First-principles data

Al3Cu2Hf3Ir (space group No. 189) (at 12 GPa) was studied in r2SCAN-L, where its near-Fermi-level density of states (DOS, window half-width ≈ 0.2 eV) equals 0.619 states/eV per atom. LaPdSi2 (space group No. 63) ((001) biaxial strain, ε = +0.75%) was studied in HISS+SOC (remark: doubtful: the k-mesh, or the interpolation on it, may be too coarse), where its near-Fermi-level density of states (DOS, window half-width ≈ 0.2 eV) equals 0.322 states/eV per atom. IrRu3W4 (space group No. 42) was studied in r²SCAN, where its near-Fermi-level density of states (DOS, window half-width ≈ 0.2 eV) equals 0.924 states/eV per atom. Ag2AlInSc4 (space group No. 166) was studied in r2SCAN+rVV10, where its near-Fermi-level density of states (DOS, window half-width ≈ 0.2 eV) equals 0.656 states/eV per atom. Ti3Ru (space group P4/mmm) was studied in DFT-LDA, where its near-Fermi-level density of states (DOS, window half-width ≈ 0.2 eV) equals 1.221 states/eV per atom, its mean Fermi velocity ⟨vF⟩ equals 2.955 10⁵ m/s and its total energy with respect to the Immm structure equals 46.69 meV atom⁻¹. Ir4W (space group No. 87) (same cell size and shape as WPt4) was studied in r²SCAN, where its near-Fermi-level density of states (DOS, window half-width ≈ 0.2 eV) equals 0.837 states/eV per atom. Within HSE, AlB2-type B2Mn (space group No. 191) (remark: not the ground state; doubtful: it relaxed to a cell whose proportions differ from the given one's by over 8%) is found to have a near-Fermi-level density of states (DOS, window half-width ≈ 0.2 eV) of 0.293 states/eV per atom, a degree of spin polarisation around EF of 24.70 % and a largest on-site spin moment of 3.987 μ_B. As measured, it has an ordered moment of 2.6 μB (powder, for Mn, neutron diffraction). Within WC, Rh4Ir2In2BC (space group I4/mmm) is found to have a near-Fermi-level density of states (DOS, window half-width ≈ 0.2 eV) of 0.522 states/eV per atom. Ag4BaY (space group No. 216) was studied in LDA (VWN), where its near-Fermi-level density of states (DOS, window half-width ≈ 0.2 eV) equals 0.790 states/eV per atom. Within SOGGA, AlB4N2P3 (space group No. 160) is found to have a near-Fermi-level density of states (DOS, window half-width ≈ 0.2 eV) of 0.136 states/eV per atom. Within OFR2, Au2Ge (space group Fm-3m) (on the lattice of Au2Si) is found to have a near-Fermi-level density of states (DOS, window half-width ≈ 0.2 eV) of 0.362 states/eV per atom and a mean Fermi velocity ⟨vF⟩ of 11.29 10⁵ m/s. Within AM05, BiTl (space group No. 87) is found to have a near-Fermi-level density of states (DOS, window half-width ≈ 0.2 eV) of 0.569 states/eV per atom. Within BLYP, TaTi2 (space group No. 227) is found to have a near-Fermi-level density of states (DOS, window half-width ≈ 0.2 eV) of 2.101 states/eV per atom, a degree of spin polarisation around EF of 2.84 % and a largest on-site spin moment of 0.449 μ_B. BaIrRhSn2 (space group No. 119) (+2.4% biaxial strain in (100), no Poisson relaxation) was studied in r²SCAN, where its near-Fermi-level density of states (DOS, window half-width ≈ 0.2 eV) equals 0.406 states/eV per atom, its strain energy Es equals 12.60 meV atom⁻¹ and its mean in-plane stress (negative in compression) equals 3.202 GPa. Within OFR2, AuNbPd2 (space group No. 166) is found to have a near-Fermi-level density of states (DOS, window half-width ≈ 0.2 eV) of 0.724 states/eV per atom and a mean Fermi velocity ⟨vF⟩ of 5.355 10⁵ m/s. BiIn (space group No. 129) ((100) biaxial strain, ε = +3%) was studied in GGA-PBEsol, where its near-Fermi-level density of states (DOS, window half-width ≈ 0.2 eV) equals 0.279 states/eV per atom and its mean in-plane stress (negative in compression) equals 1.425 GPa. Within AM05, AgTa3 (space group No. 223) is found to have a near-Fermi-level density of states (DOS, window half-width ≈ 0.2 eV) of 1.485 states/eV per atom. BaGa2Ni (space group No. 63) was studied in GGA-PBEsol, where its near-Fermi-level density of states (DOS, window half-width ≈ 0.2 eV) equals 0.598 states/eV per atom. Ga3InPSb3 (space group No. 25) was studied in TM, where its near-Fermi-level density of states (DOS, window half-width ≈ 0.2 eV) equals 0.023 states/eV per atom. BFe (space group No. 63) (+1.5% uniaxial strain parallel to [010]) was studied in r2SCAN-L, where its near-Fermi-level density of states (DOS, window half-width ≈ 0.2 eV) equals 0.695 states/eV per atom, its mean Fermi velocity ⟨vF⟩ equals 3.045 10⁵ m/s, its degree of spin polarisation around EF equals -42.95 % and its largest on-site spin moment equals 1.536 μ_B. In experiments on unstrained BFe (Pnma), the ordered moment is 1.1 μB (for Fe, 4 K, magnetisation). Mo5Nb2 (space group No. 139) (under uniaxial strain of +1.6% in the [110] direction, other dimensions fixed) was studied in HSE, where its near-Fermi-level density of states (DOS, window half-width ≈ 0.2 eV) equals 0.404 states/eV per atom. Within OFR2, LaMg2Rh (space group No. 63) is found to have a near-Fermi-level density of states (DOS, window half-width ≈ 0.2 eV) of 0.637 states/eV per atom. Within PBEsol+SOC, Heusler Co2FeSi is found to have a near-Fermi-level density of states (DOS, window half-width ≈ 0.2 eV) of 1.126 states/eV per atom, a largest on-site spin moment of 2.727 μ_B and a maximum magnitude of the site-projected orbital moment of 0.067 μ_B. In experiments on it, the ordered moment is 2.6 μB (L2_1 full Heusler, for Fe, 300 K, XMCD at L2). PuSb (space group No. 123) was studied in PBEsol+SOC, where its near-Fermi-level density of states (DOS, window half-width ≈ 0.2 eV) equals 2.470 states/eV per atom, its largest on-site spin moment equals 5.066 μ_B and its maximum magnitude of the site-projected orbital moment equals 2.136 μ_B. When PuSb (Fm-3m) is measured, the ordered moment is 0.75 μB (for Pu, at a low temperature, by neutron diffraction, on a single crystal).